Calculated properties

- Ga2Al2NP3 (Cm), +2% biaxial strain in the (100) plane: LDA calculated smallest direct gap 0.415 eV
- C$_{16}$H$_{11}$IO (P1): HSE06+D3 calculated smallest direct gap 3.032 eV
- Cs$_{2}$U$_{2}$O$_{7}$ (C2/m), +1.5% biaxial strain in the (001) plane: HSE06 calculated smallest direct gap 3.548 eV
- ordered Ga$_{0.5}$Al$_{0.5}$Te (I4/mcm): PBEsol calculated smallest direct gap 0.341 eV
- ordered AlP$_{0.625}$As$_{0.375}$ (Amm2), Amm2 order with 54% unlike pairs: HSE06 calculated smallest direct gap 2.123 eV, energy relative to the Amm2 order with 38% unlike pairs 0.342 meV/atom
- Zn$_{3}$Al$_{2}$S$_{5}$Se (R3): revPBE0 calculated smallest direct gap 4.213 eV, median energy of the optical transitions 8.238 eV
- Rb2CdSi (Cmcm): HSE06 calculated smallest direct gap 0.717 eV
- C$_{6}$H$_{3}$Cl$_{2}$NO$_{2}$ (P2$_{1}$/m), at 2 GPa: HSE06+D3(BJ) calculated smallest direct gap 3.343 eV
- Co2O3 (Ia-3): vdW-DF-C09 calculated smallest direct gap 0.229 eV
- β-GaSe (P63/mmc), -0.5% uniaxial strain along [0001]: HSE06+D3 calculated smallest direct gap 1.906 eV, median energy of the optical transitions 5.849 eV, energy relative to the unstrained cell 0.098 meV/atom, uniaxial stress, positive in tension -0.134 GPa; vs measured: unstrained GaSe (P63/mmc): smallest direct gap = 1.97 eV (powder, diffuse reflectance)
- LiLuF4 (I41/a), started as C2/c: HSE06@PBE calculated smallest direct gap 10.29 eV; vs measured: band gap = 11.0 eV (scheelite)
- C$_{16}$F$_{8}$I$_{2}$ (P2$_{1}$/c): HSE06+D3(BJ) calculated smallest direct gap 2.908 eV, hole mass (harmonic mean over directions) 5.227 m_e
- CaPb$_{2}$SnTe$_{3}$S (Pm): HSE06 calculated smallest direct gap 1.185 eV, hole mass (harmonic mean over directions) 0.155 m_e
- Be$_{2}$ZnSSe$_{2}$ (Cmc2$_{1}$): evGW0@r²SCAN calculated smallest direct gap 4.824 eV
- Hf2Sn3S4Se6 (P3m1): B3LYP calculated smallest direct gap 2.164 eV
- Sc$_{2}$VAsO$_{8}$ (Amm2): rMS-RPBEl calculated smallest direct gap 3.628 eV
- CuCAsS (R3m): HSE06 calculated smallest direct gap 2.470 eV
- HgAl2Po4 (I-4), +3% biaxial strain in the (001) plane, other dimensions held: HSE12s calculated smallest direct gap 0.804 eV
- Al2Te2S3 (C2/m), on the lattice of Ga2Te2S3: rev-vdW-DF2 calculated smallest direct gap 0.933 eV
- C6H10S2 (P21/c), +1.5% biaxial strain in the (001) plane: HSE06+D3 calculated smallest direct gap 4.805 eV, hole mass (harmonic mean over directions) 1.587 m_e
- K2SiAsP (Ima2): PBEsol calculated smallest direct gap 1.461 eV
- ordered AlP$_{0.8}$Sb$_{0.2}$ (R3m), +1.5% uniaxial strain along [0001], other dimensions held: HSE06 calculated smallest direct gap 1.462 eV, energy relative to the unstrained cell 2.434 meV/atom, uniaxial stress, positive in tension 2.411 GPa
- InBrF (C2/m): HSE06+D3(BJ) calculated smallest direct gap 3.008 eV
- ZrGeO$_{4}$ (I4$_{1}$/a), -0.5% biaxial strain in the (001) plane: HSE06 calculated smallest direct gap 6.081 eV, energy relative to the unstrained cell 0.893 meV/atom, mean in-plane stress, positive in tension -2.497 GPa